Q: What does PET-OMAD-S (machine-learned potential) give for Ba1 Ga4 Si4 Sr3 (No. 187)?
A: The bulk modulus B0 is 50 GPa.

Task: estimate the optB86b-vdW result for Cu1 V1 (No. 123) (remark: without LO-TO splitting).
Answer: maximum zone-center phonon frequency (no LO-TO splitting) 283 cm-1

Task: estimate the PET-OMat-S+D3(BJ) (machine-learned potential) result for GaBNAs (Amm2).
Answer: mean atomic volume 16.5 Å³ per atom

Q: What does LDA give for WV2 (Fd-3m)?
A: The mean atomic volume is 13.5 Å³ per atom.

Task: estimate the optB88-vdW result for Co2 Nb1 (No. 227).
Answer: DOS near EF (about ±0.4 eV) 1.521 states/eV per atom

Q: What does r²SCAN give for Ga1 In1 P1 Sb1 (No. 25) (remark: without LO-TO splitting)?
A: The maximum zone-center phonon frequency (no LO-TO splitting) is 318 cm-1.

Task: estimate the r²SCAN result for Ba2 S3 Sr1 (No. 164).
Answer: ΔHf -2.45 eV/atom

Q: What does r²SCAN give for Cd1 Sn1 Te4 Zn2 (No. 82) (+0.75% [001] uniaxial strain) (remark: without LO-TO splitting)?
A: The maximum zone-center phonon frequency (no LO-TO splitting) is 171 cm-1.

Task: estimate the r2SCAN+rVV10 result for In1 O3 Sb1 (No. 160) (remark: doubtful).
Answer: hole eff. mass (directional harmonic avg.) 1.872 m₀

Q: What does MACE-MPA-0 (machine-learned potential) give for Ba4Zn2Sb3P (Cm)?
A: The mean atomic volume is 34.5 Å³ per atom.

Task: estimate the r²SCAN result for Cu1 In1 S1 Se1 (No. 24).
Answer: theoretical bandgap energy 0.20 eV
When Cu1 In1 S1 Se1 (alloy, I-42d) is measured, the band gap is 1.2 eV.

Q: What does PBEsol give for TaRh2Ni (P4/mmm)?
A: The ΔHf is -0.54 eV/atom.

Q: What does r²SCAN give for Au1 B1 Nb1 (No. 189)?
A: The DOS near EF (about ±0.2 eV) is 0.715 states/eV per atom.

Task: estimate the LDA result for Ni6 Ta1 V1 (No. 65).
Answer: DOS near EF (about ±0.2 eV) 0.520 states/eV per atom

Task: estimate the PBEsol result for NaF (sodium fluoride) (No. 194).
Answer: lowest q = 0 optical phonon frequency ν_opt (minus sign if imaginary) 141.7 cm-1, average κL at 300 K 15.07 W/m-K, κL (⊥ c, 300 K) 11.68 W/m-K, c-axis lattice thermal conductivity at 300 K 21.84 W/m-K and orientation-averaged phonon thermal conductivity at 300 K for isotopically pure material 15.07 W/m-K
Experimentally, NaF (Fm-3m) has a thermal conductivity of 10.5 W/(m K) (polycrystal, 273 K, pressed at 8000 atm) and a thermal conductivity of 18.4 W/(m K) (300 K). Experimentally, NaF (cubic, Fm-3m) has a thermal conductivity of 22 W/(m K) (single crystal, 250 K).

Task: estimate the HSE06 result for L12 Ni3Ge (Pm-3m).
Answer: ⟨vF⟩ 1.889 10⁵ m/s